Formula; Symmetry; Case; Theory; Result; lab value
orthorhombic lutetium titanium germanide (LuTiGe₄); Amm2, #38; -; PET-OMAD-S (machine-learned potential); V/N 17.5 Å³/atom; -
tetragonal lead tin selenide (Pb₃SnSe₄); P4/mmm, #123; -; GFN1-xTB (tight binding); V/N 25.0 Å³/atom; -
cubic rubidium vanadium manganese fluoride (Rb₂VMnF₆); Fm3̄m, #225; -; DFT-r2SCAN; V/N 14.8 Å³/atom; -
HfTiS6; Pm; -; PET-OMat-S+D3(BJ) (machine-learned potential); "frequency of the highest optical mode at Γ in the computed cell 548.4 cm^-1; E_mix (ref. HfS₃ and TiS₃, both P21/m) 14.31 meV per atom"; -
Zn6S2TeSe3; P1; -1.5% uniaxial strain along [001]; DFT-r2SCAN; calculated electronic band gap 1.91 eV; -
trigonal titanium tin platinum selenide (TiSnPtSe₆); P312, #149; -; SCAN+rVV10; V/N 24.1 Å³/atom; -
monoclinic niobium vanadium nitride (Nb₂V₄N₃); C2, #5; -; DFT-r2SCAN; V/N 11.4 Å³/atom; -
orthorhombic tantalum niobium germanide (Ta₂NbGe₆); C222, #21; -; PBEsol+DMFT; calculated electronic band gap 0.00 eV; -
tetragonal molybdenum niobium nitride (Mo₃NbN₄); I4/mmm, #139; -; DFT-PBEsol; softest optical mode frequency at q = 0 (negative if unstable) -327.0 cm^-1; -
BaB2SiTe6; P1; on the lattice of BaB2SiSe6; GLLB-SC; calculated electronic band gap 1.07 eV; -
rhombohedral H₆O₂ICl; R3m, #160; -; r²SCAN+rVV10; electron band mass 0.36 m₀; -
hexagonal Mg-La-Zn compound MgLaZn; P6̄2m, #189; -; vdW-DF-cx; ΔH_f -0.25 eV per atom; -
orthorhombic Ti-W-Au compound Ti₂WAu; Ama2, #40; -; DFT-r2SCAN; ΔH_f -0.20 eV per atom; -
rhombohedral magnesium sulfide (MgS); R3m, #160; -; r²SCAN+D3(BJ)-ATM; V/N 22.4 Å³/atom; MgS (Fm-3m): volume = 17.61 Å³/atom (diffraction)
tetragonal Mg-Hf-Bi compound MgHfBi; P4/nmm, #129; -; r²SCAN+SOC; D(E) averaged from about 0.2 eV below to about 0.2 eV above E_F 0.358 states/eV per atom; -
monoclinic Y₄S₂TeSeH₄; C2/m, #12; in the La₄S₂TeSeH₄ lattice; DFT-HSE06; calculated electronic band gap 2.51 eV; -